Simulation summary

[PBE0] B1 YN, under uniaxial strain of +2% in the [001] direction, other dimensions fixed: calculated lowest direct band-gap energy E_dir = 2.241 eV [experiment: unstrained YN (Fm-3m): smallest direct gap = 1.45 eV (powder, optical absorption edge)]
[DD-r²SCANH] γ-glycine (C₂H₅NO₂): calculated lowest direct band-gap energy E_dir = 9.574 eV [experiment: optical gap = 4.86 eV (UV-vis transmission)]
[GW (G₀W₀@PBE)] orthorhombic MgHF (Pmn2₁): calculated lowest direct band-gap energy E_dir = 8.018 eV, median energy of optical excitations = 12.35 eV
[DFT-LDA] rhombohedral CaTiCl₆ (calcium titanium chloride) (R3̄): calculated lowest direct band-gap energy E_dir = 1.910 eV
[HSE03] cubic NaSrHgBi intermetallic (F4̄3m), (001) in-plane biaxial strain of -4.5%, no out-of-plane cell relaxation: calculated lowest direct band-gap energy E_dir = 0.446 eV
[HSE03] orthorhombic SrZrSe₃ (strontium zirconium selenide) (Pnma): calculated lowest direct band-gap energy E_dir = 0.697 eV
[GLLB-SC] cubic CoNaCs₂C₆N₆ (Fm3̄m), +2.4% isotropic strain within the (001) plane: calculated lowest direct band-gap energy E_dir = 6.497 eV
[HSE06+D3(BJ)] monoclinic C₁₃H₁₀N₄O₅ (C2): calculated lowest direct band-gap energy E_dir = 2.954 eV